Calculated properties

HSE gives aktashite (Cu₆Hg₃As₄S₁₂) (uniaxially strained by +1% along [0001]) a calculated direct band gap of 1.161 eV.
PBE0 predicts that Pb₃Sn₃S₅Se in Cm has a calculated direct band gap of 0.664 eV.
PBE0@PBE predicts that WSTe in R3m ([0001], [1-100] shear strain component = +0.75%) has a calculated direct band gap of 2.785 eV.
HSE gives SnGePbSiO8 in Imm2 a calculated direct band gap of 2.214 eV.
RPBE predicts that a sheet of CdMgCl4 (+3.2% biaxial strain in its plane) has a calculated direct band gap of 4.047 eV.
GW (G₀W₀@PBE) predicts that GeSiO₄ in Cmmm (uniaxially strained by +0.5% along [100]) has a calculated direct band gap of 5.017 eV.
GGA-PBE gives ScGaAl₂N₄ in P3m1 a calculated direct band gap of 2.801 eV.
PW91 predicts that Pb2HfSnO6 in P4/mmm has a calculated direct band gap of 2.507 eV.
HSE06@PBE predicts that 8H-ZnS (uniaxially strained by +4.5% along [0001]) has a calculated direct band gap of 2.871 eV. In experiments on unstrained ZnS (8H, P63mc), the band gap is 3.83 eV.
PW91 gives Li₂TaNbO₆ in R3 ((0001) in-plane biaxial strain of +2.4%, no out-of-plane cell relaxation) a calculated direct band gap of 3.507 eV.
LDA (VWN) gives t-Se a calculated direct band gap of 0.428 eV. Experimentally, it has a smallest direct gap of 1.95 eV (at an unstated temperature).
PBE0 predicts that In₂PAs in P-4m2 ((110) in-plane biaxial strain of +0.8%) has a calculated direct band gap of 1.339 eV.
optB88-vdW gives TiSnS2Se2 in P3m1 (on the lattice of HfSnS2Se2) a calculated direct band gap of 0.409 eV.
GGA-PBE predicts that layered LiCoO2 in R-3m (-1.5% biaxial strain in the (11-20) plane) has a calculated direct band gap of 1.176 eV.
GGA-PBE predicts that Cs₂TaNbO₆ in P4/mmm has a calculated direct band gap of 1.414 eV.
LDA gives SrPbTiSnO₆ in F-43m a calculated direct band gap of 2.859 eV.
HSE06@PBE predicts that In₂GaAlN₄ in Cm (uniaxially strained by +2% along [100]) has a calculated direct band gap of 1.663 eV.
LDA gives NbOCl₃ in P4₂/mnm (under 1.5 GPa) a calculated direct band gap of 2.372 eV.
HSE06@PBE predicts that PbSnO₂ in P4/nmm ((001) in-plane biaxial strain of +0.8%) has a calculated direct band gap of 2.550 eV.
TPSS predicts that Ge₂Si₃ in C2/m has a calculated direct band gap of 0.817 eV.
HSE predicts that Cd₃HgS₃Se in Pm has a calculated direct band gap of 1.121 eV.
GW (G₀W₀@LDA) gives InGa₂P₃ in P3m1 ((11-20) in-plane biaxial strain of -1.2%) a calculated direct band gap of 1.425 eV.
PBE0@PBE predicts that tetragonal K₂SnCl₆ (uniaxially strained by -1.5% along [001]) has a calculated direct band gap of 4.769 eV.
HSEsol gives ScInN₂ in R-3m ((0001) in-plane biaxial strain of -0.8%) a calculated direct band gap of 3.832 eV.
LDA gives wurtzite SiGe in P63mc (+2.4% uniaxial strain along [11-20]) (remark: doubtful: the gap is so narrow that the bands may be crossed or inverted) a calculated direct band gap of 0.276 eV.
GGA-PBEsol gives TiZrO4 in Cmmm a calculated direct band gap of 2.252 eV. Experiment gives TiZrO4 (alloy, Pbcn) a band gap of 3.65 eV (diffuse reflectance at room temperature).
LDA predicts that SrAl₂SnO₆ in R32 has a calculated direct band gap of 0.687 eV.
GGA-PBEsol gives ZnZrO₃ in R3c a calculated direct band gap of 3.719 eV.
GW (G₀W₀@PBEsol) gives tetragonal BaTiO3 in P4mm a calculated direct band gap of 3.982 eV. As measured, it has a smallest direct gap of 3.13 eV (tetragonal, single crystal, 298 K, from k^2 extrapolation, optical absorption edge).
GGA-PBE gives GeSi2O6 in C2 (+1% uniaxial strain along [001]) a calculated direct band gap of 4.725 eV.
HSE06@PBE gives Cd₂SeTe in R3m a calculated direct band gap of 0.927 eV.
B3LYP gives ZnSnO₃ in Pnma a calculated direct band gap of 3.363 eV. As measured, ZnSnO3 (R-3) has an optical gap of 3.7 eV (at an unstated temperature, by optical absorption).